At the r2SCAN+D3(BJ)-ATM level, the AlAsN2O(010) surface (Cc) (8.7 Å film) shows a calculated minimum direct band gap of 2.592 eV.
At the r2SCAN+rVV10 level, BO2N (Pmm2) shows a calculated minimum direct band gap of 0.800 eV.
At the PET-MAD-S 1.6 (machine-learned potential) level, Si2CGe (R3m) shows an average volume per atom of 15.1 A^3/atom.
According to PBEsol, Zr3Hf2N5 (C2/m) (remark: without LO-TO splitting) has a highest-frequency Γ mode without LO–TO splitting of 522 cm⁻¹.
According to PBE, Nb has a density of states within about 0.4 eV of the Fermi energy of 1.388 states/eV per atom, a Drude plasma energy ħω_p averaged over directions of 9.097 eV and a bulk resistivity × MFP, directional mean of 3.958 10⁻¹⁶ Ω m². In the lab, it shows a plasma energy of 7.91 eV (from infrared Drude fit, optical) and a product of resistivity and mean free path of 3.7 10⁻¹⁶ Ω m² (the empirical constant of Goodman and Kuhn).
According to HSE06, a two-dimensional crystal of PtS2 (P-3m1) (3 layers) has a calculated Eg of 1.06 eV. As measured, PtS2 (1T layered, P-3m1) has a band gap of 1.03 eV (few layers, film, 3.8 nm, 77 K, STS).
At the PBE level, Ga2AlAs2Sb (I-4m2) shows a shear modulus (VRH average) of 35.37 GPa, a polycrystalline Young's modulus (Hill) of 88.13 GPa, a single-crystal elastic constant C11 of 112.6 GPa, a single-crystal elastic constant C12 of 20.93 GPa and a single-crystal elastic constant C13 of 40.95 GPa.
According to WC, the trigonal Te(10-11) surface (16.0 Å film) (remark: doubtful: it includes the strain energy of another functional's geometry) has a specific surface energy of 0.29 J m-2.
According to r2SCAN+D3(BJ), In2SeS (R3m) has a calculated Eg of 0.87 eV.
According to rev-vdW-DF2, PdTe2 (Pa-3) has a lattice parameter a of 6.650 angstrom.
According to PET-OMat-S+D3(BJ) (machine-learned potential), GaIn2Se3 (Cm) has a frequency of the lowest Γ-point optical mode (negative values denote imaginary frequencies) of 39.66 cm⁻¹.
According to PET-OMat-S (machine-learned potential), Ga3InO6 (R3) has an excess enthalpy over a mechanical mixture of R-3c In2O3 and R-3c Ga2O3 of 21.51 meV per atom.
At the r²SCAN level, the baddeleyite-type TiO2(001) surface (P21/c) (12.3 Å film) shows an EA of 4.91 eV. Experiment gives TiO2 (phase not stated) an electron affinity of 4.1 eV (from conduction band minimum versus vacuum).
According to PBEsol, Zn4Se3O (P-43m) has a mass density of 5.524 g/cm³, a ⟨dNN⟩ of 2.194 angstrom, a lattice parameter a of 5.367 angstrom, a mean Se–neighbor distance (4 nearest neighbors) of 2.428 angstrom and a mean O–neighbor distance (4 nearest neighbors) of 2.053 angstrom.
According to PBE+D3(BJ), BiSbS3 (R3m) has an average volume per atom of 24.5 A^3/atom.
According to PBE, HgCdSSe (R3m) has an average volume per atom of 28.4 A^3/atom.